When CuZn (Pm-3m) (on the lattice of AuZn) is calculated with r2SCAN, the c44 is 38.17 GPa and the isotropic Poisson ratio (VRH) is 0.299. Measurements on unstrained CuZn (Pm-3m) find a Poisson's ratio of 0.356 (298 K, adiabatic, Hill average of single-crystal elastic constants, ultrasonic). Measurements on unstrained CuZn (bcc, Pm-3m) find a C44 of 82.4 GPa (single crystal, ordered).
We ran PBE on LuLaFe4 (F-43m) and found that its near-Fermi-level density of states (DOS, window half-width ≈ 0.2 eV) is 0.874 states/eV per atom, its spin polarisation of the electronic states near the Fermi level is -63.05 % and its largest local spin magnetic moment μ_spin is 2.227 μB.
We ran PET-OMAD-S (machine-learned potential) on SnGeSiN4 (Pm, no. 6) (ε_biax = +3% in the (100) plane) and found that its average volume per atom is 13 Å3/atom.
We ran MACE-MPA-0 (machine-learned potential) on Ba3RhNbO7 (I4mm, no. 107) (ε_biax = +1.2% in the (100) plane) and found that its elastic strain energy is 2.729 meV/atom and its average in-plane normal stress (+ tensile, − compressive) is 2.273 GPa.
We ran PET-OMat-S (machine-learned potential) on CrFe3 (R-3m, no. 166) (remark: not the ground state; without LO-TO splitting) and found that its highest optical phonon frequency at Γ is 244 cm-1.
When ScTaO4 (Cmc21, no. 36) is calculated with PBE+U, the calculated bandgap is 3.4 eV.
We ran PBE+D3(BJ) on MgCdTe2 (P-4m2) and found that its average volume per atom is 34 Å3/atom.
We ran PBEsol on LuYO3 (P3m1, no. 156) (ε_[11-20] = +1%, uniaxial) and found that its elastic strain energy is 0.282 meV/atom and its uniaxial tensile stress (negative in compression) is 0.734 GPa.
When Pt2GeSi (Pmc21, no. 26) (ε_biax = +2% in the (001) plane, all other strains zero) is calculated with MACE-MPA-0 (machine-learned potential), the elastic strain energy is 12.71 meV/atom and the average in-plane normal stress (+ tensile, − compressive) is 5.899 GPa.
When BeZnO2 (Pmn21, no. 31) (ε_biax = -2% in the (001) plane) is calculated with PBE, the average in-plane normal stress (+ tensile, − compressive) is -6.917 GPa.
We ran PBEsol on In2GaAlSbAs3 (Pmm2, no. 25) (ε_[010] = +1%, uniaxial) and found that its unit cell dimension a is 4.238 Å, its b-axis length is 8.539 Å, its unit-cell edge length c is 5.942 Å, its calculated density is 5.196 g/cm^3, its mean nearest-neighbour (NN) spacing is 2.547 Å and its distance from antimony to the closest atom in its first coordination shell is 2.613 Å.
We ran PBEsol+SOC on alpha-Mg3Bi2 (P-3m1, no. 164) and found that its bulk modulus B0 is 37 GPa. Experimentally, Mg3Bi2 (P-3m1) has a bulk modulus of 38.4 GPa (resonant ultrasound spectroscopy).